monoclinic Sn₂ZnO₃ (space group No. 12), +2% isotropic strain within the (001) plane / HSE06@PBE / calculated band gap E_g 1.93 eV
hexagonal Al₆N₅P (space group No. 187) / HSE06@PBE / calculated band gap E_g 2.25 eV
TaNbW2Se8 (space group Pmm2), -0.8% biaxial strain in the (010) plane / rev-vdW-DF2 / calculated band gap E_g 0.00 eV
ordered MoS₁.₅Se₀.₅, ultrathin sheet / HSEsol / calculated band gap E_g 2.08 eV
HfSe2O6 (space group P21/c) / PBE0+D3(BJ)-ATM / calculated band gap E_g 6.48 eV
Cd4TeSe3 (space group P-43m) / HSE06@PBE / calculated band gap E_g 1.28 eV
monoclinic Ga₅AlAs₆ (space group No. 8) / HSE06@PBE / calculated band gap E_g 1.06 eV
trigonal In₂GaP₂As (space group No. 156) / rSCAN / calculated band gap E_g 0.42 eV
tetragonal perovskite SrRuO₃ (space group No. 140), +1.5% axial strain in the [100] direction / hybrid DFT (HSE06) / calculated band gap E_g 0.00 eV [measured: unstrained SrRuO3 (Pnma): band gap 0 eV (a metal, no gap)]
rock-salt SnAs (space group No. 225), 2 GPa / PBE+D3(BJ) / calculated band gap E_g 0.00 eV
monoclinic CeYCo₄Si₄ (space group No. 12), -2% isotropic strain within the (001) plane / rVV10 / calculated band gap E_g 0.00 eV
trigonal SrMn₂As₂ (space group No. 164), AFM, alternating (112̄0) planes / HSE03 / calculated band gap E_g 0.81 eV
monoclinic SnZnSi₂O₆ (space group No. 15), under biaxial strain of +2.25% in the (100) plane, other dimensions fixed / DFT-PBEsol / calculated band gap E_g 3.17 eV
orthorhombic ordered Na₀.₇₅Rb₀.₂₅F (space group No. 65) / DFT-PBE / calculated band gap E_g 5.38 eV
cubic Nb₂CN (space group No. 227) / DFT (r2SCAN) / calculated band gap E_g 0.00 eV
rhombohedral Ba₂LaSbO₆ (space group No. 148), -2% isotropic strain within the (0001) plane / PBE0@PBE / calculated band gap E_g 6.51 eV
trigonal Hf₂ZrO₆ (space group No. 164), 15 GPa / DFT (r2SCAN) / calculated band gap E_g 4.21 eV
Ga5P3As2 (space group R3m) / DFT-PBE / calculated band gap E_g 0.79 eV [measured: GaAs0.4P0.6 (alloy, F-43m): band gap 2.1 eV (300 K)]
rutile MoO2 (space group P42/mnm) / HSEsol / calculated band gap E_g 0.00 eV
V4CN3 (space group P3m1) / LAK / calculated band gap E_g 0.00 eV
cubic CsPbBr3 (space group Pm-3m), -1.5% biaxial strain in the (111) plane / LDA (VWN) / calculated band gap E_g 1.32 eV
B1 KBr / GW (G0W0 from PBE) / calculated band gap E_g 7.02 eV [measured: band gap 7.4 eV (rock salt, mostly low-temperature values)]
wurtzite InSb (space group P63mc), +1.6% biaxial strain in the (0001) plane, other dimensions held / PBEsol0 / calculated band gap E_g 0.61 eV [measured: unstrained InSb (zincblende, F-43m): band gap 0.17 eV (300 K)]
cubic Ca₂OsH₆ (space group No. 225), +2% isotropic strain within the (110) plane / hybrid DFT (HSE06) / calculated band gap E_g 3.97 eV
tetragonal Hf₄ZnSi (space group No. 97), -2% axial strain in the [110] direction / DFT-PBE / calculated band gap E_g 0.00 eV
orthorhombic AlB₃N₄ (space group No. 44) / HSE06@PBE / calculated band gap E_g 4.00 eV
monoclinic Sn₃Zn₅Se₇Te (space group No. 6) / rev-vdW-DF2 / calculated band gap E_g 1.24 eV
tetragonal CuSnO₂ (space group No. 99), -3% [100] uniaxial strain, lateral dimensions fixed / PW91 / calculated band gap E_g 0.00 eV
rhombohedral ordered Hg₀.₅Zn₀.₅Te (space group No. 160), +1% isotropic strain within the (112̄0) plane / DFT-PBEsol / calculated band gap E_g 0.00 eV
orthorhombic ScB₅P₆ (space group No. 38) / optB88-vdW / calculated band gap E_g 0.00 eV
CdHgSeTe (space group Pmm2), -1% biaxial strain in the (001) plane / DFT-PBEsol / calculated band gap E_g 0.00 eV
orthorhombic Cu₆InBi (space group No. 25), +1.2% isotropic strain within the (001) plane / DFT-PBE / calculated band gap E_g 0.00 eV